CaBa$_{2}$Se$_{3}$ [P$\bar{3}$m1] by LDA -> C13 35.42 GPa, C33 74.53 GPa, C44 37.93 GPa, Poisson's ratio ν$_{H}$ in the Hill approximation 0.263, v$_{L}$ (polycrystal) 4.093 km/s, transverse acoustic velocity v$_{T}$ in polycrystalline form 2.322 km/s
Ta$_{2}$YLuO$_{8}$ [P2] by PBEsol -> effective mass of electrons 1.74 mₑ
Mg$_{3}$Sr$_{2}$O$_{5}$ [Immm], +1.6% strain applied along the [001] axis by HISS -> calculated direct gap E$_{g}$,dir 4.220 eV, strain energy E$_{s}$ 2.003 meV/atom, applied uniaxial stress (σ > 0 for tension) 3.102 GPa
In₃GaAlSb₅ [Imm2, #44] by PET-OMAD-S (machine-learned potential) -> bulk modulus 46 GPa
Ni$_{2}$Ta [Cmmm] by HSE06 -> cell volume per atom 12.8 Å³/atom; vs experiment: Ni2Ta (I4/mmm): volume 13.23 Å³/atom (diffraction)
Na$_{3}$PTe$_{4}$ [I$\bar{4}$3m] by SevenNet-l3i5 (machine-learned potential) -> v$_{L}$ (polycrystal) 2.244 km/s, transverse acoustic velocity v$_{T}$ in polycrystalline form 0.831 km/s, Debye temperature Θ$_{D}$ from the average sound velocity 89.67 K
CuBa$_{4}$NaC$_{2}$O$_{10}$ [I$\bar{4}$2m], at 12 gigapascals by r2SCAN -> calculated energy band gap 1.77 eV
Ga$_{2}$La$_{3}$ [I4/mmm], +3% isotropic strain within the (001) plane by PBEsol (remark: doubtful) -> strain energy E$_{s}$ 5.221 meV/atom